DFT results

| Formula | Symmetry | System | measured | Theory | Result |
|---|---|---|---|---|---|
| ordered HgS₀.₈Te₀.₂ | I4̄m2 | biaxially strained by +3% in the (100) plane, cell otherwise fixed | - | MACE-MPA-0 (machine-learned potential) | energy relative to the unstrained structure 15.66 meV/atom; mean in-plane stress (negative in compression) 2.700 GPa |
| InN | F-43m | - | InN (P63mc): volume = 15.39 Å³/atom (diffraction) | r²SCAN | mean atomic volume 15.6 Å³/atom |
| NbWS3Se | C2/m | +1.5% biaxial strain in the (100) plane | - | GFN1-xTB (tight binding) | calculated energy band gap 0.00 eV |
| ordered PbS₀.₂₅Se₀.₇₅ | Imma | - | - | PBEsol | E − E(P4/mmm ordering) -0.797 meV/atom |